DFT results

scheelite hafnium germanate(001) slab, 10.4 Å thick | PBEsol | electron affinity 3.85 eV
ZrN (P63/mmc), (10-10) surface, 8.2 Å film | PBEsol | WF 3.44 eV [measured: ZrN (Fm-3m): work function = 3.9 eV]
ordered AlSe₀.₅S₀.₅ (Pmn2₁) | PET-MAD-S 1.6+D3(BJ) (machine-learned potential) | volume per atom 24.1 Å3/atom
ordered ZnSe₀.₂Te₀.₈ (I-4) | Stillinger-Weber (force field) | polycrystalline shear modulus in the Voigt-Reuss-Hill approximation 24.61 GPa | E_VRH 65.17 GPa | C11 92.34 GPa | C12 46.53 GPa | C13 48.11 GPa | C33 86.33 GPa
Ti₂TaVGe₂Si₆ (C2) | TPSS (remark: doubtful: it includes the strain energy of another functional's geometry) | formation energy from the elements -0.51 eV atom⁻¹
β-gallium(II) sulfide | PBE+D3(BJ) | lattice parameter a 3.606 Å | length of lattice vector c 15.46 Å | density 3.884 g/cm3 | average nearest-neighbor distance ⟨d_NN⟩ 2.355 Å | mean interlayer d-spacing 7.728 Å [measured: a = 3.585 Å (GaS type), density = 3.75 g/cm³ (hexagonal)]
orthorhombic BaCl2 (Pnma) | PBE+D3(BJ) | calculated energy band gap 5.33 eV
cadmium antimonide (Pbca) | PBEsol | volume per atom 28.4 Å3/atom [measured: volume = 28.46 Å³/atom (diffraction)]
ordered Ge₀.₅Si₀.₅O₂(010) slab (Cmmm), 9.2 Å thick | PBEsol+D3(BJ) | electron affinity 5.57 eV
MgZn3O4 (P3m1), (11-20) surface, 8.1 Å film | PBE | valence band maximum below the vacuum level 5.88 eV
AuIn4 (C2/m), (100) surface, 9.2 Å film | PET-OMat-S (machine-learned potential) | surface energy σ 0.35 J m-2
C54 TiGe2 (Fddd), (100) surface, 6.2 Å film | rev-vdW-DF2 | WF 4.24 eV
ordered GeSe₀.₂₅S₀.₇₅ (R3m) | rev-vdW-DF2 | transverse sound velocity v_t of the polycrystalline aggregate 2.428 km/s | Debye temperature from elastic wave velocities 286.3 K
CrGeTe2 (Pnnm), (100) surface, 6.8 Å film | LDA | net magnetic moment μ 1.00 μB per atom
NbVO₅(010) slab (Cm), 7.4 Å thick | PBE (remark: doubtful: it includes the strain energy of another functional's geometry) | surface energy σ 0.36 J m-2
indium nitride, (110) thin film, ~11 Å thick | PBEsol | lattice parameter a 3.520 Å | lattice parameter b 4.978 Å | average nearest-neighbor distance ⟨d_NN⟩ 2.120 Å | z_max − z_min of the atomic positions 8.959 Å
tetragonal WSi2 (I4/mmm), (001) surface, 15.6 Å film | PBEsol | average nearest-neighbor distance ⟨d_NN⟩ 2.566 Å | slab thickness between the outermost nuclei 14.19 Å | shortest nearest-neighbor distance 2.529 Å
zirconium disulfide(100) slab (Pca2₁), 9.6 Å thick | MACE-MPA-0+D3(BJ) (machine-learned potential) | surface energy σ 1.27 J m-2
Sr₂F₃Cl (R3m) | PBE | conduction-band effective mass 0.50 mₑ
MnP-type nickel germanide(100) slab, 5.3 Å thick | PBEsol | average DOS within approximately ±0.2 eV of the Fermi level 0.524 states/eV per atom
4H-germanium | rSCAN | calculated energy band gap 0.26 eV
CsKMg2F6 (Fm-3m) | PET-MAD-S 1.6 (machine-learned potential) | bulk modulus K 68 GPa
Ga₄Al₂P₃Sb₂As (Cm) | PBE | formation energy from the elements -0.31 eV atom⁻¹
Cd3S2Te (P3m1), under -3% of biaxial strain in the (0001) plane (on the ordered crystal's own axes) | revTPSS | calculated energy gap between occupied and unoccupied states 0.000 eV
Sc₂TiSiO₇ (Cm) | PBEsol | lattice parameter a 6.394 Å | lattice parameter b 8.654 Å | length of lattice vector c 4.946 Å | density 3.444 g/cm3 | average nearest-neighbor distance ⟨d_NN⟩ 1.775 Å | β angle of the conventional unit cell 101.8 °
MgZn₄SSe₄ (R3m) | PET-OMat-S+D3(BJ) (machine-learned potential) | C44 19.58 GPa | Poisson's ratio from the Hill-averaged bulk and shear moduli 0.324 | longitudinal sound velocity v_l (polycrystalline) 4.498 km/s | transverse sound velocity v_t of the polycrystalline aggregate 2.297 km/s | Debye temperature from elastic wave velocities 271.0 K
hafnium oxide (Pca2₁), neutral Li interstitial, 24-atom cell, Hf-rich growth conditions | PBEsol | energy of formation 2.03 eV
BaCdO₂ (P4/mmm) | PBEsol | calculated energy band gap 0.00 eV
ScSbSe2Te (R3m), sheet, 1 layer | PBE+D3(BJ) | cleaving energy 0.42 J m-2
cobalt disulfide (Pa-3) | RPBE | average DOS within approximately ±0.4 eV of the Fermi level 0.501 states/eV per atom | spin polarisation near the Fermi level 40.63 % | largest single-site spin moment (m_max) 0.793 μB [measured: ordered moment = 0.9 μB (pyrite, for Co, 2 K)]
c-boron nitride(110) slab, 6.4 Å thick | WC | calculated energy band gap 2.15 eV [measured: bulk BN (zincblende, F-43m): band gap = 6.4 eV (300 K)]
ScAgP₂S₆ (P-31c), nanosheet, layer number N = 1 | HSE06 | electron affinity 3.71 eV